DFT (r2SCAN) gives niobium arsenide (#109) (remark: without LO-TO splitting) a top zone-centre optical mode of 268 cm-1. Experiment gives NbAs (I41md) a highest zone-centre phonon of 268 cm⁻¹ (at room temperature, by Raman spectroscopy, on a single crystal).

DFT-LDA gives wurtzite indium(III) arsenide (-1.2% biaxial strain in the (11-20) plane) a cell volume per atom of 27.1 Å³/atom. In the lab, unstrained InAs (F-43m) shows a volume of 27.79 Å³/atom (diffraction).

DFT (r2SCAN) gives Ga2ScLaO6 (#121) a density of 6.346 g/cm³, an avg. NN distance rNN of 2.025 Å, an a-axis lattice constant of 5.364 Å, a lattice parameter c of 7.627 Å and an average distance from the Sc site to its 4 nearest neighbors of 2.161 Å.

PBE0 predicts that yttrium orthoaluminate (#167) has a theoretical Eg of 7.56 eV.